First-principles data

We ran PBEsol on SnVGe2 (tin vanadium germanide) [Pmm2, orthorhombic] (constrained to the SnSiGe2 lattice) and found that its mean nearest-neighbour distance is 2.469 angstrom and its mean bond length between the V site and its 4 nearest neighbours is 2.507 angstrom.
We ran PET-OMat-S (machine-learned potential) on ordered Ta0.5Nb0.5O2 [Cmmm, orthorhombic] and found that its cell volume per atom is 12 Å3/atom.
We ran PBE on Er5Co3B (erbium cobalt boride) [P63/mcm, hexagonal] and found that its E_f is 0.0 eV per atom.
We ran SCAN on Nb2CGa MAX phase [P63/mmc, hexagonal] and found that its theoretical energy gap is 0.0 eV.
When NbInS2 [P-6m2] is calculated with MACE-MPA-0 (machine-learned potential) (remark: without LO-TO splitting), the highest-frequency Γ mode without LO–TO splitting is 381 cm-1.
When intermetallic In3AgSn [Cm, monoclinic] is calculated with PET-OMat-S (machine-learned potential), the cell volume per atom is 26 Å3/atom.
We ran PBE on In2GaAl2N5 (indium gallium aluminum nitride) [R3m, rhombohedral] and found that its electron effective mass is 0.13 m0.
We ran PBEsol on tetragonal Pt3Al [P4/mbm, tetragonal] and found that its a-axis length is 5.452 angstrom, its lattice parameter c is 7.831 angstrom, its volumetric mass density is 17.47 g/cm3, its mean nearest-neighbour distance is 2.608 angstrom and its minimum nearest-neighbour distance for Pt is 2.547 angstrom. In experiments on it, a = 5.465, c = 7.804 Å (GaPt3 type, powder XRD with LaB6 standard). In experiments on Pt3Al (phase not stated), the density is 17.453 g/cm³ (X-ray).